Simulation summary

crystal  space group  system  method  result  experimental value
C2Si3  Cm  -  DFT-PBEsol  density 3.018 g/cm³; mean distance to the nearest neighbour 1.835 Å; lattice constant a 17.09 Å; lattice constant b 3.140 Å; lattice constant c 4.608 Å; β of the conventional cell 105.5 °  -
vacancy-ordered double perovskite rubidium hexachlorozirconate  Fm-3m  -  DFT-PBE  density 2.751 g/cm³; mean distance to the nearest neighbour 2.753 Å; lattice constant a 10.47 Å; mean distance from the Rb site to its 12 nearest neighbours 3.703 Å  density 2.94 g/cm³ (298 K), a = 10.2 Å (K2PtCl6 type (J1_1))
GeSiO$_{4}$  P2$_{1}$/c  -  DFT-PBEsol  density 5.286 g/cm³; mean distance to the nearest neighbour 1.787 Å  -
WHfV$_{2}$O$_{8}$  Cmmm  ferromagnetic (001) planes stacked antiferromagnetically  DFT (LDA)  density 7.776 g/cm³; mean distance to the nearest neighbour 1.940 Å  -
cubic perovskite BaVO$_{3}$  -  -  DFT-PBEsol  density 6.536 g/cm³; mean distance to the nearest neighbour 2.120 Å; lattice constant a 3.915 Å; mean distance from the V site to its 6 nearest neighbours 1.958 Å  a = 3.943 Å (295 K, Rietveld analysis of diffraction data)
Y$_{3}$ScAu$_{4}$  Im-3m  -  DFT-PBE  density 10.12 g/cm³; mean distance to the nearest neighbour 3.083 Å; lattice constant a 7.120 Å; mean distance from the Au site to its 8 nearest neighbours 3.083 Å  -
GaScBN$_{3}$  P3m1  -  DFT-PBE  density 4.317 g/cm³; mean distance to the nearest neighbour 1.792 Å; lattice constant a 3.111 Å; lattice constant c 7.688 Å; mean distance from the Sc site to its 4 nearest neighbours 2.036 Å  -
rutile-type tungsten dioxide  -  -  DFT-PBE  density 10.58 g/cm³; mean distance to the nearest neighbour 1.984 Å; lattice constant a 5.006 Å; lattice constant c 2.704 Å; mean distance from the W site to its 6 nearest neighbours 2.035 Å  WO2 (monoclinic, P21/c): density 10.82 g/cm³ (X-ray density)